How well do first-principles methods describe BaRe2O8·H2O (P-1)?

Volume. Calculations give 15.03 Å³/atom with r²SCAN and 14.99 Å³/atom with r²SCANh. Experiment gives 15.02 Å³/atom (292 K, diffraction).